With HSE06, we obtain for La₃Ge in Pm3̄m (constrained to the La₃Sn lattice) a DOS within ~0.2 eV of EF of 1.092 states/eV per atom.
Calculations on AuMoZr₂ in Fm3̄m (+2% isotropic strain within the (001) plane) with MS-PBEl yield a DOS within ~0.2 eV of EF of 0.812 states/eV per atom, an average Fermi velocity of 3.931 10⁵ m/s, an E_strain of 8.128 meV atom⁻¹ and an average in-plane stress (σxx + σyy)/2 (tensile > 0) of 3.686 GPa.
Calculations on Al₂ZrSi in I4/mmm with HSE06 yield a DOS within ~0.2 eV of EF of 0.345 states/eV per atom, an average Fermi velocity of 5.888 10⁵ m/s, a Voigt–Reuss–Hill shear modulus of 84.12 GPa, a Hill Young's modulus EH of 204.5 GPa, an elastic tensor component C11 of 223.5 GPa and an elastic tensor component C12 of 114.7 GPa.
Calculations on SnScMg₂ in P4/mmm (+1.2% isotropic strain within the (001) plane) with r2SCAN yield a DOS within ~0.2 eV of EF of 0.359 states/eV per atom, an average Fermi velocity of 6.700 10⁵ m/s, an E_strain of 2.789 meV atom⁻¹ and an average in-plane stress (σxx + σyy)/2 (tensile > 0) of 1.678 GPa.
Calculations on AlNiRuNb in I4̄m2 (P = 2 GPa) with MVS yield a DOS within ~0.2 eV of EF of 0.661 states/eV per atom and an average Fermi velocity of 2.401 10⁵ m/s.
With r2SCAN, we obtain for MoHf₂ in I4/mmm (constrained to the Ti₂Mo lattice) a DOS within ~0.2 eV of EF of 1.210 states/eV per atom and an average Fermi velocity of 3.929 10⁵ m/s.
In experiments on Mn2GaC (P63/mmc), the ordered moment is 1.51 μB (film, 150 nm, for Mn, 300 K, neutron diffraction). With HSE06, we obtain for Mn2GaC in C2/m a DOS within ~0.2 eV of EF of 0.386 states/eV per atom, a spin polarisation near the Fermi level of 26.39 % and a largest atomic spin magnetic moment of 3.311 μ_B.
With HSE06, we obtain for Gd2BiO2 in I4/mmm (-2% biaxial strain in the (001) plane) a DOS within ~0.2 eV of EF of 0.101 states/eV per atom, a spin polarisation near the Fermi level of -1.31 %, a largest atomic spin magnetic moment of 6.926 μ_B, an E_strain of 9.808 meV atom⁻¹ and an average in-plane stress (σxx + σyy)/2 (tensile > 0) of -3.878 GPa.
Calculations on Ga2Se2Te in R-3m (on the lattice of Sb2Se2Te) with MGGAC yield a DOS within ~0.2 eV of EF of 0.353 states/eV per atom.
With r2SCAN+rVV10, we obtain for Mn3Co4Si in I4/mmm a DOS within ~0.2 eV of EF of 0.507 states/eV per atom, a spin polarisation near the Fermi level of 95.73 % and a largest atomic spin magnetic moment of 3.161 μ_B.
With r2SCAN, we obtain for MoPAs in Cmc2₁ (-0.75% isotropic strain within the (001) plane) a DOS within ~0.2 eV of EF of 0.155 states/eV per atom, an E_strain of 1.920 meV atom⁻¹ and an average in-plane stress (σxx + σyy)/2 (tensile > 0) of -2.614 GPa.
With HSE06, we obtain for La3NiAg2 in P4/mmm (on the lattice of Y3NiAg2) a DOS within ~0.2 eV of EF of 0.798 states/eV per atom.
Calculations on Au3Ag4 in Immm (+2.4% uniaxial strain along [010]) with HSEsol yield a DOS within ~0.2 eV of EF of 0.205 states/eV per atom, an E_strain of 1.868 meV atom⁻¹ and a σ (uniaxial, tension positive) of 1.505 GPa.
Calculations on CoIr7 in Fm-3m with PBEsol+SOC yield a DOS within ~0.2 eV of EF of 1.220 states/eV per atom, a largest atomic spin magnetic moment of 1.566 μ_B and a maximum magnitude of the site-projected orbital moment of 0.077 μ_B.
With LDA, we obtain for SnPtRhSc in I4̄m2 a DOS within ~0.2 eV of EF of 0.347 states/eV per atom and an average Fermi velocity of 3.089 10⁵ m/s.
Calculations on ZrPd2Cd in Fm-3m with LDA yield a DOS within ~0.2 eV of EF of 0.626 states/eV per atom and an average Fermi velocity of 4.995 10⁵ m/s.
With PBEsol, we obtain for Ga₂InCa in Cmcm a DOS within ~0.2 eV of EF of 0.399 states/eV per atom.
Calculations on MgLu3O in Pmmm with r2SCAN+D3(BJ) yield a DOS within ~0.2 eV of EF of 0.644 states/eV per atom.
With LDA, we obtain for Ti2WAl in P4/mmm a DOS within ~0.2 eV of EF of 0.598 states/eV per atom, an average Fermi velocity of 3.911 10⁵ m/s, a Voigt–Reuss–Hill shear modulus of 78.01 GPa, a Hill Young's modulus EH of 201.7 GPa, an elastic tensor component C11 of 262.3 GPa and an elastic tensor component C12 of 128.4 GPa.
Calculations on Zr₄GeC₂S in P6̄m2 with HSEsol yield a DOS within ~0.2 eV of EF of 0.294 states/eV per atom.
With r2SCAN+D3(BJ), we obtain for Cu₂V₃ in I4/mmm (P = 3 GPa) a DOS within ~0.2 eV of EF of 0.675 states/eV per atom.
Calculations on Zr2Se in P-3m1 with PBEsol yield a DOS within ~0.2 eV of EF of 0.374 states/eV per atom and an average Fermi velocity of 3.231 10⁵ m/s.
With HSE06, we obtain for Ru₂SrAs₂ in I4/mmm a DOS within ~0.2 eV of EF of 0.237 states/eV per atom.
Calculations on Ni2In2Sb in P-3m1 (on the lattice of Au2In2Sb) with WC yield a DOS within ~0.2 eV of EF of 0.624 states/eV per atom.